Computed values

formula & symmetry & case & theory & result & measured \\
\hline
HfZr3 & P63/mmc & - & PBEsol & lattice parameter along the a axis 6.354 angstrom; c-axis length 5.090 angstrom; calculated density 8.438 g/cc; nearest-neighbor distance averaged over all atoms 3.134 angstrom; min. Zr–1NN distance 3.134 angstrom; distance from Zr to its farthest first-shell neighbor 3.187 angstrom & - \\
Ga$_3$N$_2$As & No. 156 & biaxial ε$_∥$ = -0.5%, (0001) plane & r2SCAN & density of states within about 0.2 eV of the Fermi energy 0.090 states/eV per atom; energy relative to the unstrained structure 0.649 meV atom⁻¹; average in-plane stress (tensile positive) -1.327 GPa & - \\
α-WP$_2$ & - & - & r2SCAN & lattice parameter along the a axis 8.481 angstrom; b-axis lattice constant 3.192 angstrom; c-axis length 7.475 angstrom; calculated density 9.250 g/cc; nearest-neighbor distance averaged over all atoms 2.384 angstrom; interaxial angle β in the conventional cell 119.3 ° & a = 8.49, b = 3.162, c = 7.456 Å (alpha, monoclinic OsGe2-type, single crystal, single-crystal X-ray diffraction, on the paper's own axes), density 9.3 g/cm³ (α) \\
Mg2SSe & R3m & - & PET-OMAD-S+D3(BJ) (machine-learned potential) & V/N 23.5 Å³ per atom & - \\
AlRuLa$_2$O$_6$ & No. 123 & - & PBEsol & formation enthalpy -2.76 eV per atom & - \\
TaScC$_2$ & No. 194 & biaxial ε$_∥$ = +1%, (11$\bar{2}$0) plane & PW91 & density of states within about 0.2 eV of the Fermi energy 0.160 states/eV per atom & - \\
Mg3PAs & Pmm2 & +1% biaxial strain in the (001) plane & r2SCAN & calculated band-gap energy 1.72 eV & - \\
NiPtSi & No. 156 & - & TPSS & density of states within about 0.2 eV of the Fermi energy 0.386 states/eV per atom & - \\